* GeBr2 [P-3m1]: TASK calculated band gap 3.2 eV
* orthorhombic ordered Mo0.5W0.5Pt2Co [Amm2], 1/1 superlattice: r2SCAN net moment 0.4 μB per atom
* gamma-TiAl [P4/mmm]: BLYP volume 17 Å³ per atom
* C15 ZrMn2: rSCAN (remark: doubtful) volume 15 Å³ per atom
* rhombohedral Zn2HfSnO6 [R3], 2/2 superlattice: PBEsol volume 11 Å³ per atom
* hexagonal CsMnBr3 [P63/mmc]: HSE06 (remark: not the ground state) lattice constant a 7.779 Å, lattice constant c 6.607 Å, density 4.102 g/cm³, mean distance to the nearest neighbour 2.938 Å, mean distance from Mn to its 6 nearest neighbours 2.700 Å [observed: a = 7.609 Å (CsNiCl3 type), density = 4.3 g/cm³ (CsNiCl3 type, 298 K, pycnometry)]
* GdRuPd [Imma]: PET-OMat-S (machine-learned potential) volume 19 Å³ per atom
* tetragonal CdSiAsP [P-4], 2/2 superlattice: LMBJ hole mass (harmonic mean over directions) 0.336 m_e
* monoclinic Ba2Au2GaSn [P21/c], 2/2 superlattice: PBEsol volume 26 Å³ per atom
* SrCo2Ga [Pmmn]: PBEsol (remark: doubtful: the average over energy may be far from the value at the Fermi level itself, and can even change the other way) density of states within about 0.4 eV of the Fermi level 0.818 states/eV per atom
* monoclinic ordered InSeTe0.5S0.5 [Cm], 1/1 superlattice: PBEsol volume 26 Å³ per atom
* Sn2CdGeSeSTe2 [Pm], 2 + 2 superlattice: rev-vdW-DF2 energy of formation -0.3 eV per atom
* tetragonal AuZn3 [I4/mmm]: PBEsol volume 15 Å³ per atom [observed: AuZn3 (Pm-3n): volume = 15.43 Å³/atom (diffraction)]
* hexagonal NbS [P-6m2]: SOGGA density of states within about 0.4 eV of the Fermi level 0.567 states/eV per atom
* tetragonal Ir2CoNi [I-4m2]: HSE06 energy of formation 0.3 eV per atom
* MnCo2Ga4 [P4/mmm]: PET-OMat-S (machine-learned potential) volume 14 Å³ per atom
* tetragonal SrMg2SnGe [P4/mmm], 2/2 superlattice: PET-OMat-S (machine-learned potential) bulk modulus 40 GPa
* orthorhombic ordered Sn0.5Ge0.5Se2 [P2221], 2/2 superlattice: r2SCAN+D3(BJ) (remark: doubtful: it includes the strain energy of another functional's geometry) energy of formation -0.3 eV per atom
* Ag2Au2SnGeO4 [P-1], 2 + 2 superlattice: SevenNet-l3i5 (machine-learned potential) bulk modulus 57 GPa
* trigonal HfNbSeSTe2 [P3m1], 1/1 superlattice: r2SCAN+rVV10 bulk modulus 33 GPa
* tetragonal Zr2Ti2IrCu [P4/mmm], 1/1 superlattice: r2SCAN density 8.556 g/cm³, mean distance to the nearest neighbour 2.775 Å, lattice constant a 3.112 Å, lattice constant c 10.70 Å, mean distance from Ti to its 14 nearest neighbours 2.999 Å, mean distance from Zr to its 14 nearest neighbours 3.060 Å
* trigonal YHf2N3 [P-3m1]: r2SCAN volume 12 Å³ per atom
* monoclinic ordered Ta0.5Nb0.5SeS [Pm], 2/2 superlattice: r2SCAN+rVV10 (remark: doubtful: it includes the strain energy of another functional's geometry) energy of formation -1.1 eV per atom
* orthorhombic ordered Al0.5In0.5B2 [Pmmm], 1/1 superlattice: PBEsol+SOC energy of formation 0.3 eV per atom
* tetragonal TiCrMn [I4mm]: SCAN+rVV10 density of states within about 0.4 eV of the Fermi level 0.610 states/eV per atom
* monoclinic ordered TiCoSi0.5Ge0.5 [P21/m], 2/2 superlattice: rSCAN (remark: doubtful: it includes the strain energy of another functional's geometry) energy of formation -0.7 eV per atom
* trigonal TaCoNiAl [P3m1], 3/3 superlattice: PBEsol net moment 0.2 μB per atom
* AgInSeS [R-3m], 2 + 2 superlattice: HSE06 energy of formation -0.4 eV per atom
* triclinic ordered In0.25Al0.5Ga0.25As0.25P0.25Sb0.5 [P1], 2/2 superlattice: optB88-vdW calculated band gap 0.9 eV
* TaMoRhCu5 [Amm2], 1 + 1 superlattice: r2SCAN+SOC (remark: doubtful: it includes the strain energy of another functional's geometry) energy of formation 0.1 eV per atom
* tetragonal Cs2PtH2 [I4/mmm]: vdW-DF2 (remark: doubtful) hole mass (harmonic mean over directions) 2.977 m_e
* trigonal Hg5ZnSe2Te4 [P3m1]: r2SCAN energy of formation -0.3 eV per atom